First-principles data

According to PBE+D3(BJ), Mo2S2SeTe (space group No. 156) (uniaxial strain ∥ [0001]: +1%) has an atomic volume of 19.6 A^3/atom. According to DFT-LDA, SiGe (space group P63/mmc) has an atomic volume of 17.2 A^3/atom. At the PBE+D3(BJ) level, AuSbS2 (space group No. 12) (at 1 gigapascals) shows an atomic volume of 20.1 A^3/atom. At the PET-MAD-S 1.6+D3(BJ) (machine-learned potential) level, ZnCdSn2O6 (space group No. 146) (uniaxial strain ∥ [0001]: +1.2%) shows an atomic volume of 12.1 A^3/atom. At the GFN1-xTB (tight binding) level, β-Ga2O3 (space group No. 12) ((001) in-plane biaxial strain of -1.2%) shows an atomic volume of 11.0 A^3/atom. Experimentally, unstrained Ga2O3 (C2/m) has a volume of 10.44 Å³/atom (273 K, diffraction). According to DFT-LDA, α-CsCl (space group Pm-3m) (+1% biaxial strain in the (001) plane) has an atomic volume of 31.5 A^3/atom. When unstrained CsCl (Pm-3m) is measured, the volume is 35.04 Å³/atom (diffraction). According to DFT-LDA, Pb2SeTe (space group No. 99) (uniaxial strain ∥ [001]: -1%) has an atomic volume of 29.7 A^3/atom. At the DFT (PBE) level, Al2NP (space group No. 160) shows an atomic volume of 15.3 A^3/atom. According to DFT-LDA, KRbCd2O3 (space group No. 166) has an atomic volume of 25.0 A^3/atom. According to rigid-ion Morse (force field), Mg2GeSiO6 (space group R3) (-2% biaxial strain in the (0001) plane) has an atomic volume of 9.3 A^3/atom. At the DFT (PBEsol) level, fluorite-type NiSi2 shows an atomic volume of 13.1 A^3/atom. Experiment gives it a volume of 13.17 Å³/atom (diffraction). At the MACE-MPA-0 (machine-learned potential) level, K3TaNb2O9 (space group No. 65) shows an atomic volume of 13.3 A^3/atom. At the DFT (PBE) level, Ni2B (space group No. 140) ((100) in-plane biaxial strain of -1%) shows an atomic volume of 8.7 A^3/atom. Experiment gives unstrained Ni2B (I4/mcm) a volume of 8.82 Å³/atom (diffraction). According to WC, Si has an atomic volume of 20.1 A^3/atom. Measurements on Si (Fd-3m) find a volume of 20.02 Å³/atom (300 K, diffraction). At the PET-OMat-S (machine-learned potential) level, CdHgBe2S4 (space group P3m1) shows an atomic volume of 20.0 A^3/atom. According to DFT-LDA, TiVP2 (space group No. 44) ((010) in-plane biaxial strain of +1.6%) has an atomic volume of 14.0 A^3/atom. According to DFT (PBE), Cu2InGaO4 (space group No. 51) has an atomic volume of 12.9 A^3/atom. At the PET-OMat-S (machine-learned potential) level, K2BaGeO4 (space group I-4) (at 3 GPa) shows an atomic volume of 18.9 A^3/atom. At the DFT (PBEsol) level, NiAl (space group No. 166) shows an atomic volume of 12.2 A^3/atom. As measured, NiAl (Pm-3m) has a volume of 11.96 Å³/atom (diffraction). At the DFT (PBE) level, AlSb shows an atomic volume of 30.3 A^3/atom. Experimentally, it has a volume of 28.86 Å³/atom (diffraction). At the PET-MAD-S 1.6 (machine-learned potential) level, Se3MoO12 (space group No. 99) shows an atomic volume of 13.9 A^3/atom. At the DFT (PBE) level, Sn2GePb5 (space group No. 25) shows an atomic volume of 38.8 A^3/atom. According to r2SCAN meta-GGA, AgCu4NiSn2 (space group No. 6) ((010) in-plane biaxial strain of -0.8%) has an atomic volume of 14.5 A^3/atom. According to r2SCAN meta-GGA, PbAg2O2 (space group No. 141) has an atomic volume of 16.9 A^3/atom. Measurements on PbAg2O2 (C2/c) find a volume of 17.30 Å³/atom (diffraction). According to DFT (PBE), Li2TaSbO6 (space group R3) has an atomic volume of 11.7 A^3/atom. According to DFT (PBE), K2Ca2AsBi (space group No. 99) has an atomic volume of 37.8 A^3/atom. According to DFT-LDA, Na3LiS4 (space group No. 164) ((0001) in-plane biaxial strain of +2.4%) has an atomic volume of 19.9 A^3/atom. At the MACE-MPA-0 (machine-learned potential) level, Fe2Ni5 (space group No. 166) ((11-20) in-plane biaxial strain of +1.5%) shows an atomic volume of 11.5 A^3/atom. At the SevenNet-l3i5 (machine-learned potential) level, ScPb2NbO6 (space group Pmm2) shows an atomic volume of 14.4 A^3/atom. At the DFT (PBEsol) level, InYTeSe (space group No. 46) shows an atomic volume of 27.0 A^3/atom. According to PET-MAD-S 1.6 (machine-learned potential), rhombohedral BiAlO3 (space group No. 161) (uniaxial strain ∥ [0001]: +2.4%) has an atomic volume of 11.3 A^3/atom. At the PET-MAD-S 1.6 (machine-learned potential) level, ZrHfSiGe (space group Pm) shows an atomic volume of 17.8 A^3/atom.